DFT results

PET-OMAD-S (machine-learned potential) gives MgZnS2 [Pmmn] a volume of 16.6 Å³ per atom. MACE-MPA-0 (machine-learned potential) predicts that AlCo4Nb [#216] has a volume of 12.2 Å³ per atom. PBEsol predicts that Ge3SSe2 [#15] has a volume of 20.7 Å³ per atom. EAM (force field) predicts that Al [Fm-3m] has a volume of 16.4 Å³ per atom. In the lab, it shows a volume of 16.60 Å³/atom (diffraction). HSE12s gives InAg3Sr2 [#8] a volume of 27.8 Å³ per atom. r2SCAN+rVV10 predicts that Zr2NbCN2 [#44] has a volume of 11.8 Å³ per atom. MACE-MPA-0 (machine-learned potential) gives CoRuY4 [#97] a volume of 23.9 Å³ per atom. HSE06 gives HfAg2 [P4/nmm] a volume of 19.3 Å³ per atom. r2SCAN gives Cu6AlIr [#123] a volume of 12.2 Å³ per atom. r2SCAN predicts that WMn2Si [#40] has a volume of 12.1 Å³ per atom. optB88-vdW predicts that LaPdGa2Si [I4mm] has a volume of 20.1 Å³ per atom. LDA gives ZnRh2Ir [#119] a volume of 13.3 Å³ per atom. PET-OMAD-S (machine-learned potential) gives HfSH2 [R3m] a volume of 10.6 Å³ per atom. optB88-vdW gives SbAsP2 [Cm] a volume of 26.4 Å³ per atom. r2SCAN predicts that Tl2PBi [#122] has a volume of 33.7 Å³ per atom. r2SCAN-L gives W3Ti3Ge2Si [#189] a volume of 15.5 Å³ per atom.